Simulation summary

Ni2AuBi in Fm-3m, (110) surface, 8.9 Å film by WC => electronic density of states near the Fermi level (within about 0.2 eV) 0.789 states/eV per atom
MoSi2-type AlAu2 in I4/mmm by PBEsol => atomic volume 16.3 Å3/atom
copper titanium oxide (CuTiO2) in R-3m, rhombohedral, (11-20) slab, 5.8 Å film by PBEsol => electronic density of states near the Fermi level (within about 0.2 eV) 0.629 states/eV per atom
cobalt aluminum oxide (CoAl2O4) in Fd-3m, cubic by r²SCAN => maximum site-projected spin moment 2.634 μB; vs measured: ordered moment 2.4 μB (spinel, powder, for Co, 1.6 K, zero-field 59Co NMR with measured hyperfine coupling)